Simulation summary

4H-SiC in P63mc | DFT-r2SCAN | atomic volume 10.3 Å^3/atom; vs measured: SiC (R3m): volume 10.33 Å³/atom (diffraction)
Ru7IrO16 (ruthenium iridium oxide) in Immm, No. 71, (001) facet, outermost layer Ru2O4, subsurface Ru2O4 and Ru2O4 | DFT-r2SCAN | E_vac − EF 4.43 eV